With r2SCAN+rVV10, we obtain for FeHfNS₂ in R-3m a density ρ of 6.72 g/cm3, an E_compound − E_competing phases of 129 meV atom⁻¹ and an energy of cohesion of 5.69 eV/atom.

Calculations on h-MgO with r2SCAN+rVV10 yield a formation energy from the elements of -2.95 eV/atom. In the lab, MgO (Fm-3m) shows a formation enthalpy of -601.23 kJ/mol, or -3.1157 eV/atom (298 K, combustion calorimetry).

Calculations on Ag₄BaO₃ in Cmcm with r²SCAN yield a computed bandgap of 1.11 eV.

Calculations on FeGa₂Mn in I-4m2 with r²SCAN yield a volume of 13.4 Å3/atom.

Calculations on BiFr₃KPt₂Sb₃ in Pm with G0W0 with spin-orbit coupling yield a computed bandgap of 1.04 eV.

With diffusion Monte Carlo on cohesion (with LDA's fixed nodes), we obtain for Cs₈Se₃Te in I4/mmm a cohesive energy E_coh from diffusion quantum Monte Carlo of 2.67 eV/atom.

With r²SCAN, we obtain for a (041)-oriented surface of AlCo₄La in Cmmm a surface formation energy of 1.63 J/m2.

With r²SCAN, we obtain for Mo₂N₄Ni₃ in R-3m a volume of 9.7 Å3/atom.

With r2SCAN+rVV10, we obtain for Sr2PtH2I2 in P-3m1 a density ρ of 5.32 g/cm3, an E_compound − E_competing phases of 84 meV atom⁻¹ and an energy of cohesion of 3.69 eV/atom.

With r2SCAN, at 300 K with vibrations, we obtain for Al₉Ga₆RuSc₁₆ in Fm-3m a r2SCAN volume at room temperature including vibrational effects of 19.00 Å3/atom.

Calculations on Ga5Ge2 in C2 with r²SCAN yield a density ρ of 5.11 g/cm3, an E_compound − E_competing phases of 16 meV atom⁻¹ and an energy of cohesion of 3.12 eV/atom.

Calculations on Ba₃PdSe₄ in Pmmm with r2SCAN+rVV10 yield a magnetization M of 0.00 μ_B/atom.

Calculations on rock-salt MnN in Fm-3m with r2SCAN with spin-orbit coupling, self-consistent yield a MAE per unit volume K in r2SCAN with self-consistent spin-orbit coupling of -1.00 MJ/m³ and a self-consistent r2SCAN magnetic anisotropy energy per magnetic atom of -0.114 meV.

Calculations on PoTi₂ in P4/nmm with r²SCAN yield a density ρ of 7.79 g/cm3, an E_compound − E_competing phases of 188 meV atom⁻¹, an energy of cohesion of 4.05 eV/atom and a DOS at the Fermi level of 0.45 per eV per atom.

Calculations on Li2MnF3 in P4/mmm with HSE yield a computed bandgap of 1.01 eV.

Calculations on AlBaScTe₄ in I-4 with r2SCAN+rVV10 yield a volume of 36.5 Å3/atom.

Calculations on CuHgSbSe₃ in P2₁3 with r2SCAN+rVV10 yield a magnetization M of 0.00 μ_B/atom.

Calculations on MgO₅Ru₂ in C2/m with r²SCAN yield a maximum local magnetic moment of 0.91 Bohr magnetons, a magnetisation μ_0M of 0.00 T and a magnitude of the spin polarization at the Fermi level of 8 %.

Calculations on LaO₂Zn in Pmm2 with r²SCAN yield a volume of 15.0 Å3/atom.

With HSE06, as a correction to r2SCAN+rVV10, we obtain for a (011)-oriented surface of Ag₂O₃Si in P2₁2₁2₁ (against: water) (remark: about 0.8 eV less on a face of like energy) an IP_HSE06 of 5.99 eV and an electron affinity (EA) from the HSE06 hybrid functional of 3.97 eV.

Calculations on AlLaSi₂ in P3m1 with r²SCAN yield a volume of 22.0 Å3/atom. In the lab, AlLaSi2 (P-3m1) shows a volume of 21.80 Å³/atom (diffraction).

With r²SCAN, we obtain for SiTi₂Zr in P4/mmm a volume of 17.6 Å3/atom.

With r2SCAN+DMFT at 600 K with a fixed double counting, paramagnetic, we obtain for CoPd2Se2 in Ibam (double counting: fixed, bands: r2scan, kelvin: 600) a charge gap of the paramagnetic DMFT solution of 0.0 eV, a m*/m_DFT from DMFT of 1.29, a Sommerfeld coefficient γ per formula unit from DMFT of 7.9 mJ/(mol K²), a maximum persistent local moment μ_loc (one Cartesian component, paramagnetic DMFT) of 0.23 Bohr magnetons and a largest equal-time local moment ⟨m_z²⟩^(1/2) from dynamical mean-field theory (DMFT) of 1.47 Bohr magnetons.

With r²SCAN, we obtain for VRhGa2 in P-3m1 a maximum local magnetic moment of 1.31 Bohr magnetons, a magnetisation μ_0M of 0.00 T, a magnitude of the spin polarization at the Fermi level of 0.00 % and an energy change from FM to the most stable non-FM ordering of -58 meV per magnetic atom.

With r2SCAN+U, we obtain for CoInLaO₅ in Pmmm (remark: the magnetic order is undecided) a maximum local magnetic moment of 1.33 Bohr magnetons, a magnetisation μ_0M of 0.00 T, a magnitude of the spin polarization at the Fermi level of 0.00 % and an energy change from FM to the most stable non-FM ordering of -1 meV per magnetic atom.

Calculations on Ge₂HfN₅Y in P-42m with r²SCAN yield a formation energy from the elements of -0.82 eV/atom.

Calculations on the (0001) surface of Fe2Se3 in R-3c with r²SCAN yield a surface formation energy of 0.18 J/m2.

Calculations on HfPS₆Sb in P-1 with r2SCAN+rVV10 yield a volume of 24.0 Å3/atom.

Calculations on a (311)-oriented surface of FeHfNi₄ in F-43m with r²SCAN yield a surface formation energy of 2.37 J/m2.

With r²SCAN, we obtain for Ag₅B₂F₁₂ in P-1 a density ρ of 5.26 g/cm3, an E_compound − E_competing phases of 14 meV atom⁻¹ and an energy of cohesion of 3.97 eV/atom.

Calculations on AlO₃Ru in P2₁2₁2 with r²SCAN yield a formation energy from the elements of -2.03 eV/atom.

With r²SCAN, we obtain for LuFeAl2 in Cmcm a density ρ of 6.78 g/cm3, an E_compound − E_competing phases of 92 meV atom⁻¹, an energy of cohesion of 4.37 eV/atom and a DOS at the Fermi level of 0.55 per eV per atom.